{"formula": "N₂O₇Si", "sg": "P1", "xc": "r2SCAN+rVV10", "E_form [eV/atom]": -1.05}
{"formula": "NaAg2Cu2Fe5Se10", "sg": "I-4", "xc": "r2SCAN+U", "volume [Å^3/atom]": 23.7}
{"formula": "BaCuGaP2", "sg": "Imma", "xc": "HSE06", "theoretical direct band gap [eV]": 0.76, "ρ [g/cm^3]": 5.32}
{"formula": "ThCr2Si2-type SrCo2Si2", "sg": "I4/mmm", "xc": "r2SCAN", "magnetic moment [μ_B/atom]": 0.00}
{"formula": "Fe₂₁Mg₇NO₃₉Zn₂", "sg": "P1", "xc": "r2SCAN", "E_form [eV/atom]": -1.86}
{"formula": "Nb2Si2SbTe", "sg": "P4mm", "xc": "r2SCAN", "bulk elastic modulus [GPa]": 117}
{"formula": "Se₄Sn₃Sr", "sg": "Pm3̄m", "case": "(100) facet", "xc": "r2SCAN+rVV10", "surface energy per unit area [J m⁻²]": 0.37}
{"formula": "wurtzite zinc telluride", "xc": "G0W0@HSE06", "smallest direct quasiparticle gap from G0W0 on top of HSE06 [eV]": 2.81, "E_g^dir − E_g (HSE06+G0W0) [eV]": 0.00, "expt.": "ZnTe (P63mc): band gap 2.3 eV (nanostructure, micro-photoluminescence of single nanowires at room temperature)"}
{"formula": "BaHgKSb", "sg": "P4/nmm", "xc": "r2SCAN", "shear modulus μ [GPa]": 14, "E-modulus [GPa]": 34}
{"formula": "Cu₂Lu₂MgS₅", "sg": "Cmcm", "xc": "r2SCAN+rVV10", "volume [Å^3/atom]": 17.8}
{"formula": "Fe₃O₁₂Sc₅", "sg": "P6̄m2", "xc": "r2SCAN", "volume [Å^3/atom]": 11.5}
{"formula": "NiP₂Se₇", "sg": "C2/m", "xc": "r2SCAN+rVV10", "max. atomic moment [μB]": 1.32, "net magnetization [T]": 0.00, "energy by which FM order is favored over the best competing order [meV per magnetic atom]": -59}
{"formula": "Be₃NP", "sg": "R3c", "xc": "r2SCAN", "E_form [eV/atom]": -0.40}
{"formula": "ScMn3P3", "sg": "P-31m", "xc": "r2SCAN+rVV10", "ρ [g/cm^3]": 3.97, "energy above the convex hull of competing phases [meV per atom]": 102, "E_coh [eV/atom]": 4.41}
{"formula": "CaPtAl2", "sg": "Cmcm", "xc": "r2SCAN", "volume [Å^3/atom]": 20.0}
{"formula": "Ba₃Mo₂Nb₂O₁₂", "sg": "I4̄2d", "xc": "PBEsol", "shear modulus μ [GPa]": 113, "E-modulus [GPa]": 284}
{"formula": "Zn4CoMnGe3Te9", "sg": "Cm", "xc": "HSE06", "max. atomic moment [μB]": 4.45, "net magnetization [T]": 0.00, "energy by which FM order is favored over the best competing order [meV per magnetic atom]": -42}
{"formula": "ordered Hg₀.₄Zn₀.₆Te", "sg": "C2", "xc": "r2SCAN+rVV10", "volume [Å^3/atom]": 30.5}
{"formula": "Ga3Br5", "sg": "Cmcm", "xc": "r2SCAN+rVV10", "volume [Å^3/atom]": 30.6}
{"formula": "Cl₃CrH₄N", "sg": "Pnma", "xc": "a test of r2SCAN+rVV10's magnetic order (no splitting calculated)", "mean AM spin splitting at the HSE06 level [eV]": 0.000}
{"formula": "LaO₁₄Sb₃V₂", "sg": "R3̄m", "case": "spin-unpolarized", "xc": "r2SCAN+U", "E_form [eV/atom]": -2.14}
{"formula": "Ni₃P₂Pd", "sg": "P6̄2m", "xc": "r2SCAN", "E_form [eV/atom]": -0.48}
{"formula": "Al₄As₈GaIn₃", "sg": "P4̄2m", "xc": "r2SCAN", "magnetic moment [μ_B/atom]": 0.00}
{"formula": "BeCd₂Te₃", "sg": "P3₁", "xc": "r2SCAN+rVV10", "magnetic moment [μ_B/atom]": 0.00}
{"formula": "ordered Hg₀.₂₅Cd₀.₇₅Te", "sg": "P4̄3m", "xc": "r2SCAN+rVV10", "volume [Å^3/atom]": 34.7}
{"formula": "Fe₄O₁₂SrV₂", "sg": "R3̄", "xc": "r2SCAN+U", "shear modulus μ [GPa]": 58, "E-modulus [GPa]": 152}
{"formula": "GeSeTe", "sg": "P2₁/m", "xc": "r2SCAN with spin-orbit coupling", "E_inv (r2SCAN, negative for inverted bands) [eV]": -0.85}
{"formula": "CuFe₁₆Hf₃Ti₄", "sg": "P4̄3m", "case": "double counting: fixed, bands: r2scan, kelvin: 600", "xc": "r2SCAN+DMFT at 600 K with a fixed double counting", "magnetic-ion PDOS normalized to the total DOS at the poorer DMFT gap edge (0 when the gap is absent or determined by a wide band) [%]": 0.00}
{"formula": "AsBiGa₂Sr", "sg": "P2/m", "xc": "r2SCAN+rVV10", "ρ [g/cm^3]": 6.16, "energy above the convex hull of competing phases [meV per atom]": 76, "E_coh [eV/atom]": 3.27, "Fermi-level density of states [per eV per atom]": 0.01}
{"formula": "NdAlBi2", "sg": "P-1", "xc": "r2SCAN+rVV10", "E_form [eV/atom]": -0.56}
{"formula": "Mg3Sn", "sg": "P63/mmc", "xc": "r2SCAN", "magnetic moment [μ_B/atom]": 0.00}
{"formula": "Ga₃La₃Th₄", "sg": "P6₃mc", "xc": "r2SCAN", "E_form [eV/atom]": -0.32}